First-principles data

HSE06+D3(BJ) run on C20H8N2S4 (P21), at 1.5 GPa finished: calculated VBM–CBM gap = 2.41 eV
HSEsol run on Sn2S3Se, sheet finished: calculated minimum vertical band gap = 1.947 eV
DFT-LDA run on La (P63/m) finished: V/N = 32.6 Å³ per atom; vs experiment: La (Fm-3m): volume 37.30 Å³/atom (diffraction)
HSE06 hybrid DFT run on La4Ti3O12 (R-3, #148), P = 3 GPa finished: calculated VBM–CBM gap = 4.62 eV; vs experiment: La4Ti3O12 (R-3) at ambient pressure: band gap 3.9 eV (powder, diffuse reflectance)
r2SCAN meta-GGA run on HfTiAsSb (P3m1, #156), P3m1 chemical order, 25% hetero-pairs finished: density of states N(E) averaged over approximately E_F ± 0.4 eV = 0.571 states/eV per atom, relative energy E_rel (reference: P63mc ordering) = -61.27 meV per atom
r2SCAN+rVV10 run on Sr2CdO2I2 (C2/m, #12) finished: ρ_calc = 5.347 g/cm^3, mean distance to the closest neighbouring atom = 2.505 angstrom, unit-cell parameter a = 12.34 angstrom, lattice constant b = 4.152 angstrom, lattice constant c = 8.308 angstrom, angle β between the conventional lattice vectors a and c = 123.2 deg
mBEEF run on Sr2PtAl (R3m, #160), (0001)-plane biaxial strain: +1.2% finished: V/N = 34.5 Å³ per atom
GFN1-xTB (tight binding) run on Si4Ge3Sn (Amm2, #38), P = 4 GPa finished: V/N = 22.8 Å³ per atom
DFT-LDA run on Au2ZnSiSe4 (Pmn21, #31), under uniaxial strain of -3% in the [001] direction, other dimensions fixed finished: calculated minimum vertical band gap = 0.993 eV
PET-MAD-S 1.6+D3(BJ) (machine-learned potential) run on C7H3F2As (P21/m, #11) (remark: doubtful: it relaxed to a cell whose proportions differ from the given one's by over 8%; without LO-TO splitting) finished: top zone-centre optical mode = 3230 cm^-1
HISS+SOC run on C12H8AgN5O3 (C2, #5) finished: calculated VBM–CBM gap = 3.80 eV
DFT (PBEsol) run on Cu7Au (P-6m2, #187) finished: E_f = 0.01 eV/atom